Calculated properties

the cubic Lu₂Y₂C₃ (100) surface (I2₁3, #199) (atoms: as cut) was studied in r²SCAN+rVV10, where its semilocal ionisation energy equals 3.73 eV and its semilocal electron affinity equals 2.98 eV.

Within r2SCAN, trigonal Ba₃PaTa₅O₁₈ (P321, #150) is found to have a static dielectric constant of 16.3.

Within r²SCAN+rVV10, the (011) surface of Mg4As2O (Pnma) is found to have an ionization potential of 4.30 eV.

Within r²SCAN+rVV10, the trigonal Ba₂O (101̄0) surface (P3̄m1, #164) (remark: perhaps lowered by a distortion) is found to have a surface energy of 0.30 J/m2.

the orthorhombic Zr₅Pt₂In₄ (401) surface (Pbam, #55) was studied in r2SCAN, where its work function equals 4.05 eV.

tetragonal Ti₂Ru₄SnSi (I4₁/amd, #141) was studied in r²SCAN+rVV10, where its density equals 9.48 g/cm³, its energy above competing phases equals 23 meV/atom and its cohesive energy equals 6.41 eV/atom.

Within r2SCAN, rhombohedral Ru₂Pt (R3̄m, #166) is found to have a density of 15.58 g/cm³, an energy above competing phases of 27 meV/atom and a states at Fermi level of 1.08 per eV per atom.

tetragonal Mg₄Te₂SeS (I4̄2m, #121) was studied in HSE06, where its computed band gap equals 2.70 eV.

Within r²SCAN+U, triclinic Cu₂V₂O₇ (P1̄, #2) is found to have a computed band gap of 2.02 eV. In experiments on Cu2V2O7 (C2/c), the optical gap is 1.91 eV (at 0.11 GPa, at room temperature, by optical absorption, on a single crystal).

Within r²SCAN+U, orthorhombic HfV₅O₁₄ (Pca2₁, #29) is found to have a magnetic moment of 0.00 μB/atom.

Within r²SCAN+rVV10, tetragonal Na₂Th₂Ir₅Si₅ (P4/mmm, #123) is found to have a volume of 19.1 Å³/atom.

Within r²SCAN+rVV10, Hg2CdZnSe4 (I-4) is found to have a shear modulus of 16 GPa and a Young's modulus of 45 GPa.

tetragonal LiInO₂ (I4₁/amd, #141) was studied in r²SCAN+rVV10, where its computed band gap equals 2.58 eV. As measured, it has an optical gap of 4.0 eV (from a Tauc plot, at an unstated temperature, by diffuse reflectance, on a powder).

orthorhombic Fe₃B (Pnma, #62) was studied in r2SCAN, where its magnetic moment equals 1.79 μB/atom.

the trigonal WMo₂Se₂S₁₂ (0001) surface (P312, #149) (against: water) was studied in r²SCAN+rVV10, where its semilocal ionisation energy equals 5.88 eV and its semilocal electron affinity equals 4.18 eV.

Within r2SCAN, cubic Nb₃Ni₂Si (Fd3̄m, #227) is found to have a density of 8.12 g/cm³, an energy above competing phases of 56 meV/atom and a states at Fermi level of 0.72 per eV per atom.